the study of a defect in HSE06 (with r2SCAN's lattice and size correction) predicts that Nb on the Sm site (Nb(Sm)) in rhombohedral samarium oxyfluoride (remark: 4f levels left out) has a depth of the defect donor level from the conduction band edge (HSE06 hybrid functional) of 2.20 eV, a HSE06 defect acceptor level above the VBM of 5.60 eV and a HSE06-calculated depth ΔE of the deepest defect level from the closer of Ec and Ev of 2.72 eV.
r2SCAN, without spin-orbit coupling, over all directions gives PbB2Se4 (I422, No. 97) a me* of 0.65 mₑ.
DFT-HSE06 predicts that zinc cyanamide (I-42d, No. 122) has a computed minimum vertical gap between the valence and conduction bands of 5.30 eV.
DFT-r2SCAN gives the (102) face of Zn3HgTe4 (I-42m, No. 121) an IP of 5.34 eV.
DFT-PBEsol predicts that the (100) surface of MgCu4In (F-43m) (another cut) has a surface formation energy of 1.47 J m-2.
DFT-PBEsol predicts that interstitial He in Ta4GaC2 (Cmcm) has an interstitial helium binding energy of -4.07 eV, a lattice volume expansion due to a single helium interstitial of 7.2 Å³ and a change in the cell's net magnetic moment due to a single helium interstitial of 0.00 μB.
r2SCAN+rVV10 gives SnInAgS4 (Imma, No. 74) a shear elastic modulus of 23 GPa and an elastic modulus of 64 GPa.
DFT-PBEsol predicts that Ag3CaBa (Cmcm, No. 63) has a shear elastic modulus of 16 GPa and an elastic modulus of 43 GPa.
r2SCAN+rVV10 gives an interstitial Ga atom (Ga(i)) in In2AsP (P-4m2, No. 115) a lattice volume expansion due to a single gallium interstitial of 27.5 Å³ and a change in the cell's net magnetic moment due to a single gallium interstitial of 0.00 μB.
r2SCAN+rVV10 predicts that La2LiSe3 (P-3m1, No. 164) has a ρ_calc of 5.47 g/cc, an energy relative to competing phases of 40 meV atom⁻¹, a cohesive energy of the solid of 5.09 eV per atom and a DOS at the Fermi level of 0.29 per eV per atom.
DFT (LDA) gives Ti5Si (R32) a shear elastic modulus of 53 GPa and an elastic modulus of 142 GPa.
DFT-r2SCAN gives the (10-10) face of Pt3Pd2Sr (P6/mmm, No. 191) a work function Φ of 3.22 eV.
r2SCAN+rVV10 gives the (100) face of BiSbSe3 (Pnma, No. 62) an IP of 5.46 eV.
DFT-HSE06 gives Ruddlesden–Popper Ti2Sr3O7 (I4/mmm, No. 139) a computed bandgap energy of 3.46 eV. Experiment gives Ti2Sr3O7 (I4/mmm) an optical gap of 3.22 eV (taken as an indirect gap, at an unstated temperature, by photocurrent spectroscopy).
r2SCAN+D4 gives hexagonal GeSb2Te4 (R-3m) a sliding energy barrier of 1.99 meV/Å^2 and an energy barrier for interlayer sliding at the more resistant gap if two exist of 1.99 meV/Å^2.
DFT-r2SCAN gives TiHfN (Cmmm, No. 65) a crystal elongation from the Wulff construction of 1.03, an equilibrium crystal shape (ECS) flatness of 1.046, a fraction of the Wulff shape covered by the predominant {hkl} family of 26 %, an area-averaged γ of the equilibrium crystal shape (ECS) of 2.30 J m-2, a formation energy at a particle size of 5 nm of -1.141 eV per atom and a Wadell sphericity of the Wulff polyhedron of 0.94.
DFT-r2SCAN gives IrYSi (P2_13, No. 198) a total magnetic moment per atom of 0.00 μ_B/atom.
DFT-r2SCAN predicts that the (111) face of antiperovskite TlTi3C has a work function Φ of 4.49 eV.
DFT-HSE06 gives BeCd4Te5 (I-4, No. 82) a computed minimum vertical gap between the valence and conduction bands of 1.91 eV.
DFT-r2SCAN predicts that the (10-12) face of Zr3GeN2 (P6_3/mmc, No. 194) has a work function Φ of 3.55 eV.
r2SCAN+U gives CoLaB5O10 (P2_1/c, No. 14) a mean atomic volume of 9.4 Å³ per atom. Experimentally, it has a volume of 9.59 Å³/atom (diffraction).
r2SCANh gives Al7Ga16In8LuO48 (C2, No. 5) a mean atomic volume of 11.1 Å³ per atom.
DFT-r2SCAN predicts that PtCu8Ag16P7Se32 (P1, No. 1) has a compression modulus of 43 GPa.
DFT-r2SCAN predicts that the (321) face of InPd3Sc4 (Im-3m, No. 229) has a surface formation energy of 1.24 J m-2.